formula; space group; case; measured; functional; result
Ba₃Ge₄; Cmmm; biaxially strained by -0.5% in the (001) plane; Ba3Ge4 (Cmmm): a = 11.799, b = 12.21, c = 12.097 Å (diffraction, on the paper's own axes); r2SCAN; "lattice constant a 11.75 Å; lattice constant b 12.22 Å; lattice constant c 12.22 Å; density 5.316 g/cm³; mean distance to the nearest neighbour 2.917 Å; shortest distance from Ba to its first shell of neighbours 3.279 Å"
AuCuS; Cmcm; -; -; r2SCAN; "lattice constant a 3.941 Å; lattice constant b 6.996 Å; lattice constant c 8.069 Å; density 8.735 g/cm³; mean distance to the nearest neighbour 2.313 Å"
RbCuF₆; R3̄; -; -; GW (G0W0@r²SCAN); computed smallest direct gap 4.121 eV
La₂SnI₂; R3̄m; -; -; PET-OMat-S+D3(BJ) (machine-learned potential); "shear modulus (Hill average) 11.19 GPa; Young's modulus (Hill average) 28.27 GPa; elastic constant C11 39.67 GPa; elastic constant C12 11.34 GPa; elastic constant C13 12.27 GPa; elastic constant C33 29.57 GPa"
oxyvanite (trivanadium pentoxide); -; under an applied pressure of 7.5 GPa; V3O5 (P2/c) at ambient pressure: ordered moment = 1.28 μB (for V, 1.5 K, neutron powder diffraction); r2SCAN; "density of states within about 0.4 eV of the Fermi level 0.483 states/eV per atom; spin polarisation near the Fermi level 99.82 %; largest spin moment on one atom 1.726 μB"
IrPtNi2Al4; I4mm; +1.5% uniaxial strain along [110]; -; HSE06; computed band gap 0.00 eV
wurtzite indium(III) phosphide; P6₃mc; -; InP (P63mc): electron mass = 0.078 m_e (nanostructure, along c, magneto-photoluminescence up to 29 T); r²SCAN+D3(BJ); mean electron effective mass 0.08 electron masses
Ru₃CoNiAl₅; P4mm; under an applied pressure of 8 GPa; -; r2SCAN; density of states within about 0.2 eV of the Fermi level 0.490 states/eV per atom